First-principles data

HSE06 run on monoclinic lutetium tungsten oxide (Lu₂WO₆) (P2/c) finished: volume per atom = 12.0 A^3/atom [experimental value: volume 11.96 Å³/atom (300 K, diffraction)]
r²SCAN run on MgS2O7 (P212121), (100) surface finished: surface energy σ = 0.18 J/m^2
r²SCAN run on orthorhombic scandium hafnium antimonide (Sc₃Hf₂Sb₃) (Cmcm) finished: formation energy = -0.85 eV atom⁻¹
r²SCAN, against HSE06's band edges run on monoclinic zinc molybdenum oxide (ZnMo₂O₇) (P2₁), copper on the zinc site (Cu_Zn) finished: donor ionization energy = 3.66 eV, acceptor ionization energy = 3.47 eV, depth of the defect's deepest level from the nearer band edge = 1.38 eV
r²SCAN run on Gd(SeO3)Cl (Pnma) (remark: the magnetic order is undecided) finished: total magnetic moment per atom = 0.00 μ_B/atom
r²SCAN run on hexagonal ordered Mn₅Ge₁.₅Si₁.₅(112̄2) (P6̄2m) finished: surface energy σ = 1.47 J/m^2
r²SCAN run on RbNbOI4 (C2), (20-1) surface finished: surface energy σ = 0.12 J/m^2
HSE06 run on tetragonal niobium vanadium oxide (NbVO₅) (P4/nmm) finished: theoretical direct gap Eg^dir = 3.08 eV, theoretical Eg (with SOC) = 3.08 eV
r²SCAN run on cubic Hf-Mn-Fe compound HfMnFe₄ (F4̄3m) finished: max. atomic moment = 3.62 μB, saturation magnetic polarisation Js = 1.67 T, magnitude of the spin polarization at the Fermi level = 9 %, FM stabilisation energy against the most favourable competing order = 132 meV per magnetic atom
r²SCAN run on orthorhombic Zr-Co-Al compound Zr₂Co₂Al (Immm) finished: volume per atom = 15.9 A^3/atom
r²SCAN+rVV10 run on rhombohedral bismuth scandium sulfide (BiScS₃) (R3c) finished: bulk modulus K = 68 GPa
RPBE run on monoclinic nickel palladium germanide (Ni₃PdGe₄) (P2₁/m), (012)-oriented surface (remark: on (012), O next to Ge, H to Ni) finished: RPBE energy barrier for dissociative chemisorption of H₂O(g) = 0.98 eV, H₂O dissociation TS energy (RPBE) = 0.982 eV, RPBE energy of H₂O fragments coadsorbed on neighboring sites = 0.02 eV
r²SCAN run on cubic Fe-Zn compound FeZn₇ (Fm3̄m) finished: shear modulus G = 39 GPa, Young's modulus (Y) = 104 GPa
r²SCAN run on trigonal yttrium hafnium nitride (YHf₂N₃) (P3̄m1) finished: volume per atom = 12.4 A^3/atom
HSE06 run on orthorhombic magnesium tantalum vanadium oxide (Mg₇Ta₁₆VO₄₈) (Fmmm) (remark: the magnetic order is undecided) finished: max. atomic moment = 2.16 μB, saturation magnetic polarisation Js = 0.04 T
r²SCAN+rVV10 run on alpha-NaFeO2-type SrHfN2 (R-3m) finished: D_calc = 8.63 g/cm3, decomposition energy (negative if stable) = 5 meV atom⁻¹, cohesive energy = 6.23 eV atom⁻¹